Compound	Space group	System	Theory	Remark	Result	lab value
Cd3Mg3S5Se	P3m1	-	r2SCAN	-	hole effective mass mh* harmonically averaged over directions 0.607 m_0	-
ferroelectric lithium niobate	R3c	-	PBE	-	calculated band-gap energy 3.5 eV	optical gap 3.78 eV (ferroelectric, direct, optical absorption)
VNbC2	P-6m2	-1% (0001) biaxial strain	PBEsol	without LO-TO splitting	highest phonon wavenumber at q = 0 (without LO–TO splitting) 666 cm^-1	-
Ru2Ir2Cu3Al7	P4mm	+2.4% biaxial strain in the (100) plane, other dimensions held	PBE	-	nearest-neighbor distance averaged over all atoms 2.610 angstrom; min. Ir–1NN distance 2.592 angstrom; distance from iridium to the furthest atom in its first coordination sphere 3.092 angstrom	-
Al4Se3S	P3m1	-	LDA	-	volume 23 Å³ per atom	-
Ti2HfCN2	I4mm	-	PBEsol	-	volume 10 Å³ per atom	-
AgCuCl2	R3m	6 GPa	PBE	-	unit-cell parameter a 3.571 angstrom; lattice parameter c 21.64 angstrom; mass per unit volume 5.051 g/cm3; nearest-neighbor distance averaged over all atoms 2.274 angstrom; min. Ag–1NN distance 2.425 angstrom; distance from silver to the furthest atom in its first coordination sphere 2.591 angstrom	-
BaPbNb2O6	P4/mmm	-	MACE-MPA-0 (machine-learned potential)	without LO-TO splitting	highest phonon wavenumber at q = 0 (without LO–TO splitting) 441 cm^-1	-
HfTaN2	P-6m2	-	PW91	-	average DOS within approximately ±0.2 eV of the Fermi level 0.332 states/eV per atom	-
Sr2HfPbO6	P4/mmm	-	MACE-MPA-0 (machine-learned potential)	-	bulk elastic modulus 137 GPa	-
NaInBr4	P3m1	-	LDA	-	formation enthalpy -1.1 eV per atom	-
Ta2WRu9	P4/mmm	-	PBEsol	-	calculated band-gap energy 0.0 eV	-
SnI4 (tin(IV) iodide)	P-43m	-	PET-OMat-S+D3(BJ) (machine-learned potential)	-	volume 45 Å³ per atom	SnI4 (Pa-3): volume 46.07 Å³/atom (diffraction)
Cd2Sn3O8	C2/m	-	LDA	doubtful	hole effective mass mh* harmonically averaged over directions 1.805 m_0	-
rh-indium oxide	-	+1.2% (0001) biaxial strain	PET-OMAD-S+D3(BJ) (machine-learned potential)	-	volume 13 Å³ per atom	unstrained In2O3 (R-3c): volume 12.61 Å³/atom (diffraction)
InGaTe3	-	nanosheet	PBEsol+SOC	doubtful	E_vac − EF 5.2 eV	-
AlH3 (aluminum hydride)	R-3c	3 GPa	WC	-	volume 7 Å³ per atom	AlH3 (Pnnm) at ambient pressure: volume 9.52 Å³/atom (293 K, diffraction)
GeTaCSn	P3m1	at 6 GPa	PBEsol	-	unit-cell parameter a 3.309 angstrom; lattice parameter c 22.66 angstrom; mass per unit volume 8.910 g/cm3; nearest-neighbor distance averaged over all atoms 2.261 angstrom; min. Ge–1NN distance 2.594 angstrom; distance from germanium to the furthest atom in its first coordination sphere 3.309 angstrom	-
Cr3Ge	Pm-3n	-1% biaxial strain in the (001) plane	PBE	-	average DOS within approximately ±0.2 eV of the Fermi level 0.769 states/eV per atom; strain-induced change in total energy 4.256 meV atom⁻¹; ⟨σ∥⟩ (tension positive) -5.085 GPa	-
SiPCl	P1	uniaxially strained by +1.6% along [001], zero transverse strain	PBE+D3(BJ)	doubtful: it relaxed to a cell whose proportions differ from the given one's by over 8%	hole effective mass mh* harmonically averaged over directions 0.361 m_0; strain-induced change in total energy 1.833 meV atom⁻¹; σ (uniaxial, tension positive) 1.497 GPa	-
Ba3SrCo4O12	Pm	AFM stacking of FM (001) layers	AM05+U	-	average DOS within approximately ±0.4 eV of the Fermi level 0.315 states/eV per atom; highest spin moment of any atom 1.030 μB	-
LaYCu2Sb4	P4mm	-1.2% (110) biaxial strain	PBEsol	doubtful	strain-induced change in total energy 3.441 meV atom⁻¹	-
Ni2CuSn	Amm2	-	CHGNet 0.3.0 (machine-learned potential)	-	volume 13 Å³ per atom	Ni2CuSn (Fm-3m): volume 13.05 Å³/atom (diffraction)
Rb	Im-3m	+1% uniaxial strain along [001]	r2SCAN+D3(BJ)	-	average DOS within approximately ±0.2 eV of the Fermi level 0.820 states/eV per atom; avg. Fermi velocity vF 8.158 10⁵ m/s; strain-induced change in total energy -0.057 meV atom⁻¹; σ (uniaxial, tension positive) -0.015 GPa	-
SnGeO4	Pnc2	-	SCAN	doubtful	hole effective mass mh* harmonically averaged over directions 2.078 m_0	-
Cu2InGaO4	P-3m1	-	AM05	without LO-TO splitting	highest phonon wavenumber at q = 0 (without LO–TO splitting) 719 cm^-1	-
PbGeSi4N8	F-43m	-	PBEsol	-	hole effective mass mh* harmonically averaged over directions 0.822 m_0; Voigt–Reuss–Hill shear modulus 159.3 GPa; VRH-averaged elastic modulus E 393.5 GPa; elastic constant C11 371.9 GPa; elastic constant C12 184.9 GPa	-
AgInSn	F-43m	-	LDA	-	average DOS within approximately ±0.2 eV of the Fermi level 0.316 states/eV per atom; avg. Fermi velocity vF 9.659 10⁵ m/s	-
Janus SnSSe	P3m1	-1.5% biaxial strain in the (0001) plane	LDA (VWN)	-	calculated direct gap Eg,dir 1.176 eV	-
SnZrO3	R3m	-1% (0001) biaxial strain	PBE+D3(BJ)-ATM	without LO-TO splitting	highest phonon wavenumber at q = 0 (without LO–TO splitting) 592 cm^-1	-
SiGe	P3m1	3 GPa	PET-MAD-S 1.6 (machine-learned potential)	without LO-TO splitting	highest phonon wavenumber at q = 0 (without LO–TO splitting) 505 cm^-1	Si0.5Ge0.5 (diamond-type random alloy, Fd-3m): highest zone-centre phonon 490 cm⁻¹ (film, 300 K, Raman scattering)
Mg2Co5GeC2	P4/mbm	-	PBE	-	unit-cell parameter a 8.657 angstrom; lattice parameter c 2.815 angstrom	-